crystal	space group	case	functional	remark	result	expt.
Mn<sub>2</sub>As	P4/nmm	uniaxially strained by -1.2% along [110]	DFT (LDA)	-	density of states within about 0.2 eV of the Fermi level 0.550 states/eV per atom; spin polarisation near the Fermi level -45.14 %; largest spin moment on one atom 3.063 μB	unstrained Mn2As (P4/nmm): ordered moment = 3.5 μB (for Mn, neutron powder diffraction)
rutile VO<sub>2</sub>	-	-	DFT (PBE)	-	density of states within about 0.2 eV of the Fermi level 0.516 states/eV per atom; spin polarisation near the Fermi level 97.97 %; largest spin moment on one atom 1.034 μB	-
NbW<sub>2</sub>S<sub>5</sub>Se	-	2D form	DFT (r2SCAN)	-	density of states within about 0.2 eV of the Fermi level 0.320 states/eV per atom	-
Ni<sub>2</sub>PClBr<sub>2</sub>	-	2D form, ΔL/L<sub>0</sub> = +3% along the in-plane direction orthogonal to a shortest lattice vector, other dimensions clamped	DFT (PBEsol)	-	density of states within about 0.2 eV of the Fermi level 0.415 states/eV per atom; spin polarisation near the Fermi level 7.13 %; largest spin moment on one atom 0.755 μB; uniaxial stress, positive in tension 1.540 N/m	-
CoIr3	Pmmm	-	DFT (PBEsol)	-	density of states within about 0.2 eV of the Fermi level 1.081 states/eV per atom; spin polarisation near the Fermi level -4.70 %; largest spin moment on one atom 1.146 μB	-
Ru<sub>3</sub>Ir	Pmm2	ε<sub>biax</sub> = -1.5% in the (010) plane	rev-vdW-DF2	-	density of states within about 0.2 eV of the Fermi level 0.799 states/eV per atom; mean Fermi velocity 5.959 10⁵ m/s	-
TiMo	Cmmm	-	DFT (PBEsol)	-	density of states within about 0.2 eV of the Fermi level 1.145 states/eV per atom; mean Fermi velocity 4.627 10⁵ m/s	-
Ti<sub>2</sub>Zn<sub>3</sub>Sb<sub>4</sub>	P-43m	1 GPa	DFT (LDA)	-	density of states within about 0.2 eV of the Fermi level 0.561 states/eV per atom; spin polarisation near the Fermi level 47.66 %; largest spin moment on one atom 1.284 μB	-
IrCo<sub>2</sub>PdSi<sub>4</sub>	Pm	-	DFT (PBEsol)	-	density of states within about 0.2 eV of the Fermi level 0.280 states/eV per atom	-
CoNiGeSi	Pmn21	+1.2% uniaxial strain along [010]	DFT (PBE)	-	density of states within about 0.2 eV of the Fermi level 0.411 states/eV per atom; energy relative to the unstrained cell 0.603 meV/atom; uniaxial stress, positive in tension 1.153 GPa	-
ScTaPb<sub>2</sub>Ge<sub>2</sub>	C2	ε<sub>biax</sub> = +3% in the (100) plane	DFT (LDA)	-	density of states within about 0.2 eV of the Fermi level 0.474 states/eV per atom	-
Ag<sub>2</sub>CuSn	Pmm2	uniaxially strained by +2% along [010]	DFT (PBEsol)	-	density of states within about 0.2 eV of the Fermi level 0.259 states/eV per atom; energy relative to the unstrained cell 1.510 meV/atom; uniaxial stress, positive in tension 1.120 GPa	-
Zr<sub>2</sub>Cd	I4/mmm	-	DFT (r2SCAN)	-	density of states within about 0.2 eV of the Fermi level 0.748 states/eV per atom; mean Fermi velocity 3.775 10⁵ m/s	-
CaScGa<sub>8</sub>	C2/m	-	DFT (PBEsol)	doubtful	density of states within about 0.2 eV of the Fermi level 0.408 states/eV per atom	-
Nd<sub>2</sub>PdO<sub>4</sub>	I4/mmm	-	r2SCAN+rVV10	-	density of states within about 0.2 eV of the Fermi level 2.390 states/eV per atom; largest spin moment on one atom 0.028 μB	-
NaLaTi<sub>2</sub>Se<sub>6</sub>	Amm2	-	DFT (PBE)	doubtful	density of states within about 0.2 eV of the Fermi level 0.137 states/eV per atom	-
TaNbP2	P-6m2	at 8 GPa	r2SCAN+rVV10	-	density of states within about 0.2 eV of the Fermi level 0.145 states/eV per atom	-
BaSb2	P21/m	-	DFT (PBEsol)	doubtful	density of states within about 0.2 eV of the Fermi level 0.137 states/eV per atom	-
bcc W	-	-	rev-vdW-DF2	-	density of states within about 0.2 eV of the Fermi level 0.466 states/eV per atom; mean Fermi velocity 8.003 10⁵ m/s; shear modulus (Hill average) 153.7 GPa; Young's modulus (Hill average) 395.8 GPa; elastic constant C11 530.6 GPa; elastic constant C12 201.3 GPa	shear modulus = 152 GPa (single crystal, same in all directions), Young's modulus = 407 GPa (bcc, 293 K), C11 = 523.3 GPa (single crystal, 298 K), C12 = 198 GPa (bcc)
AgCuN	P6<sub>3</sub>/mmc	starting from the P63/mmc structure	PBE+D2	-	density of states within about 0.2 eV of the Fermi level 0.619 states/eV per atom	-
MoVS<sub>4</sub>	-	2D form	DFT (PBEsol)	-	density of states within about 0.2 eV of the Fermi level 0.529 states/eV per atom	-
TaTi2C3	Immm	+4.5% shear strain between [001] and [100]	vdW-DF	-	density of states within about 0.2 eV of the Fermi level 0.277 states/eV per atom	-
CuGaO<sub>2</sub>	R3m	-	rev-vdW-DF2	-	density of states within about 0.2 eV of the Fermi level 0.376 states/eV per atom; mean Fermi velocity 1.703 10⁵ m/s	-
Se	Pm-3m	-	DFT (r2SCAN)	-	density of states within about 0.2 eV of the Fermi level 0.460 states/eV per atom; mean Fermi velocity 16.78 10⁵ m/s	-